Simulation summary

Compound; Space group; Case; experiment; Functional; Result
CaAl2SnO6; R32; -; -; PBE0@PBE; theoretical direct gap E_g,dir 3.458 eV
monoclinic Sn₂ZrGeSi₂N₈; Pm; -4.5% [001] uniaxial strain; -; DFT (PBE); "maximum first-shell bond length around germanium 1.903 Å; average transverse strain 1.246 %"
Sr4SeS3; Pm-3m; -; -; DFT (PBEsol); compression modulus 51 GPa
CdMgW2O8; P2; -; -; PBE0@PBE; theoretical direct gap E_g,dir 5.569 eV
Hf2TiO6; P-3m1; at 10 GPa; -; DFT (PBEsol); "unit-cell edge length a 3.487 Å; length of lattice vector c 8.392 Å; ρ_calc 9.411 g/cm³; mean nearest-neighbour (NN) spacing 2.082 Å; shortest Ti–neighbor distance in the first coordination shell 1.998 Å; maximum first-shell bond length around titanium 2.100 Å"
rhombohedral GaIn₄P₂Sb₃; R3m; +0.8% [0001] uniaxial strain; -; PBE+D3(BJ); "strain-induced change in total energy 0.455 meV atom⁻¹; σ_uniaxial (tensile > 0) 0.665 GPa"
CsCl-type FeTi; -; -; C11 310 GPa (B2 (CsCl type), ultrasonic resonance and velocity), C12 86 GPa (B2 (CsCl type), ultrasonic resonance and velocity), C44 74.9 GPa (B2 (CsCl type), ultrasonic resonance and velocity); MACE-MPA-0 (machine-learned potential); "G_Hill 102.5 GPa; Young's modulus (Voigt–Reuss–Hill average) 257.3 GPa; elastic constant C11 341.0 GPa; elastic constant C12 92.04 GPa; elastic constant C44 89.99 GPa"
orthorhombic Ti₂TaZrSi₄; Cmmm; -0.5% [100] uniaxial strain; -; DFT (PBEsol); "unit-cell edge length a 7.309 Å; cell parameter along the b axis 8.932 Å; length of lattice vector c 3.766 Å; ρ_calc 6.488 g/cm³; mean nearest-neighbour (NN) spacing 2.615 Å; shortest Ti–neighbor distance in the first coordination shell 2.627 Å"